Computed values

HSE06 gives hexagonal TaLi$_3$O$_4$ in #186 a calculated band gap of 7.03 eV. When TaLi3O4 (alloy, Fm-3m) is measured, the band gap is 4.65 eV. HSE06 gives Cs2YbCl4 in I4/mmm a calculated band gap of 2.83 eV.